DFT results

crystal & symmetry & case & method & remark & result & expt. \\
\hline
WVN & Imma, No. 74 & - & DFT (LDA) & - & heat of formation -0.8 eV per atom & - \\
Co4AgTa & F-43m, No. 216 & - & DFT (r2SCAN) & - & average DOS within approximately ±0.2 eV of the Fermi level 1.017 states/eV per atom; DOS spin polarization near EF -61.63 %; maximum site-projected spin moment 1.731 μ_B & - \\
Ag4Zn2Si2Se3S5 & P1 & +4.5% uniaxial strain along [100] & r2SCAN+SOC & - & computed band gap Eg 1.7 eV & - \\
Bi2HfBaO8 & C2/m, No. 12 & - & MACE-MPA-0 (machine-learned potential) & - & heat of formation -1.9 eV per atom & - \\
RuCu2Al & F-43m & - & DFT (PBEsol) & - & c44 118.5 GPa; ν_VRH 0.357 & - \\
α-V2O5 & - & under biaxial strain of -1.5% in the (100) plane & hybrid DFT (HSE06) & - & computed band gap Eg 3.3 eV & unstrained V2O5 (Pmmn): band gap 2.06 eV (powder, diffuse reflectance) \\
TaAlCa2O6 & Fm-3m, No. 225 & - & SG4 & - & lowest ω_opt(Γ) (< 0 if imaginary) -190.4 cm^-1; mean clamped-ion dielectric constant 4.426; static refractive index n(0) averaged over directions 2.104; double refraction (ne − no) 0.000 & - \\
CsYBiH & P3m1 & on the lattice of CsInBiH & DFT (r2SCAN) & - & static εr 8 & - \\
SnHfSe4 & P2/m, No. 10 & - & DFT (r2SCAN) & doubtful: it includes the strain energy of another functional's geometry & heat of formation -0.9 eV per atom & - \\
TiCuGa2 & P4/mmm & - & DFT (PBEsol) & - & lowest ω_opt(Γ) (< 0 if imaginary) 131.5 cm^-1; basal-plane ρe-ph at 300 K 14.44 μΩ·cm; ρph(300 K) along c 9.603 μΩ·cm; e-ph coupling constant 0.203; electron MFP at 300 K 11.97 nm & - \\
ordered SnS0.75Se0.25 & I4/mmm, No. 139 & - & DFT (r2SCAN) & - & heat of formation -0.4 eV per atom & - \\
Pb6SiO8 & F-43m, No. 216 & cell parameters taken from Sn6SiO8 & LAK & - & computed band gap Eg 2.4 eV & - \\
Al2In2Sc3N7 & R-3m, No. 166 & under biaxial strain of +2% in the (0001) plane & DFT (PBEsol) & without LO-TO splitting & highest optical phonon frequency at Γ 660 cm^-1 & - \\
HfSiC2 & P63mc, No. 186 & at 7.5 gigapascals & PET-MAD-S 1.6 (machine-learned potential) & - & V/N 13 Å³/atom & - \\
Nb6Pt3CuNi2 & C2/m & - & r2SCAN-L & - & average DOS within approximately ±0.4 eV of the Fermi level 0.711 states/eV per atom & - \\
HgNaRb2F6 & Fm-3m, No. 225 & - & DFT (r2SCAN) & - & heat of formation -2.3 eV per atom & - \\
NbLiO3 & P4mm, No. 99 & - & PET-OMAD-S (machine-learned potential) & - & V/N 12 Å³/atom & NbLiO3 (R3c): volume 10.63 Å³/atom (293 K, diffraction) \\
Rh2Co3Ni & C2/m & +2% uniaxial strain along [001] & hybrid DFT (HSE06) & - & V/N 13 Å³/atom & - \\
2H-TaS2 & P63/mmc, No. 194 & uniaxial [11-20] strain of +3%, laterally clamped & BEEF-vdW & - & average DOS within approximately ±0.2 eV of the Fermi level 0.846 states/eV per atom; E_strained − E_unstrained 9.746 meV/atom; uniaxial normal stress (compression negative) 4.889 GPa & - \\
Ga2Ni2Si & P-3m1, No. 164 & - & DFT (r2SCAN) & - & lowest ω_opt(Γ) (< 0 if imaginary) 145.2 cm^-1 & - \\
FeB-type HfSi & - & (100) in-plane biaxial strain of +1.5%, no out-of-plane cell relaxation & TASK & - & average DOS within approximately ±0.2 eV of the Fermi level 0.189 states/eV per atom & - \\
CoPd3 & P4/mmm & -2% biaxial strain in the (001) plane & SOGGA & - & V/N 13 Å³/atom & - \\
Zn5Mg & P-6m2, No. 187 & cell parameters taken from MgAl5 & hybrid DFT (HSE06) & - & average DOS within approximately ±0.2 eV of the Fermi level 0.253 states/eV per atom & - \\
InGdO3 & R-3c, No. 167 & - & DFT (r2SCAN) & - & lowest ω_opt(Γ) (< 0 if imaginary) -155.8 cm^-1 & - \\
NiAs-type NbS & P63/mmc, No. 194 & - & DFT (LDA) & - & lowest ω_opt(Γ) (< 0 if imaginary) 158.6 cm^-1 & - \\
hcp Rh & P63/mmc & - & DFT (PBEsol) & - & out-of-plane (c-axis) ρλ product 2.664 10⁻¹⁶ Ω m² & - \\
Ta2O5 & Cmmm, No. 65 & under biaxial strain of +1.2% in the (100) plane & vdW-DF-cx & - & E_strained − E_unstrained 5.834 meV/atom; average in-plane normal stress (+ tensile, − compressive) 5.477 GPa & - \\
sphalerite ZnTe & - & +3% shear deformation between [001] and [110] & PBEsol+U & doubtful & mean clamped-ion dielectric constant 8.865; static refractive index n(0) averaged over directions 2.977 & unstrained ZnTe (cubic, point group -43m, F-43m): refractive index 3.01 (single crystal, at 616 nm); unstrained ZnTe (zincblende, F-43m): electronic permittivity 7.3 \\
InSe & C2/m, No. 12 & - & r2SCAN+D3(BJ) & doubtful: it relaxed to a cell whose proportions differ from the given one's by over 8%; without LO-TO splitting & highest optical phonon frequency at Γ 222 cm^-1 & InSe (γ (3R), R3m): highest zone-centre phonon 225 cm⁻¹ (single crystal, A1 nonpolar mode, Raman scattering) \\
Al2Ga3ScN6 & P-4m2, No. 115 & - & DFT (PBEsol) & - & V/N 12 Å³/atom & - \\
GaIn4PSb4 & R3m, No. 160 & - & PET-MAD-S 1.6 (machine-learned potential) & - & heat of formation -0.2 eV per atom & - \\
Pd2MgSr & R-3m, No. 166 & - & hybrid DFT (HSE06) & - & average DOS within approximately ±0.2 eV of the Fermi level 0.318 states/eV per atom; average vF 7.666 10⁵ m/s; shear modulus (VRH average) 23.03 GPa; Young's modulus E in the Hill approximation 59.07 GPa; c11 91.04 GPa; c12 37.09 GPa & - \\